{"formula": "(110) antiperovskite Ba3SnO surface", "sg": "Pm-3m, #221", "xc": "r2SCAN+rVV10", "surface energy γ [J/m²]": 0.65}
{"formula": "(111) Ca2Ta2O7 surface", "sg": "Fd-3m, #227", "xc": "r2SCAN meta-GGA", "surface energy γ [J/m²]": 1.55}
{"formula": "Ca13Al14", "sg": "C2/m", "case": "(11-2) surface", "xc": "r2SCAN meta-GGA", "surface energy γ [J/m²]": 0.82}
{"formula": "NaLiCdO2", "sg": "P3m1, #156", "xc": "the study of doping limits (r2SCAN, against HSE06's band edges)", "E_CBM − E_pin for n-type doping [eV]": 0.258, "Fermi-level limit for hole doping, measured upward from the top of the valence band [eV]": 1.01}
{"formula": "orthorhombic Cu2GeSe3", "sg": "Imm2, #44", "experimental value": "Cu2GeSe3 (Cc): volume 21.48 Å³/atom (293 K, diffraction)", "xc": "r2SCAN meta-GGA", "average volume per atom [Å^3/atom]": 21.6}
{"formula": "SnGe3", "sg": "P-4m2, #115", "xc": "r2SCAN meta-GGA", "contribution of {001} to the surface area of the equilibrium crystal shape (ECS) [%]": 0.0}
{"formula": "CoSbSe", "sg": "P2/m, #10", "xc": "DFT-LDA", "bulk elastic modulus [GPa]": 121}
{"formula": "wurtzite CdS", "experimental value": "band gap 2.42 eV (bulk), band gap 2.41 eV (wurtzite, 300 K)", "xc": "HSE06 hybrid DFT", "calculated direct band gap [eV]": 2.20, "calculated band gap with SOC [eV]": 2.17}